1. face-centered cubic gold: GGA-PBEsol V/N 17.2 Å³ per atom; vs experiment: volume = 16.88 Å³/atom (293 K, diffraction)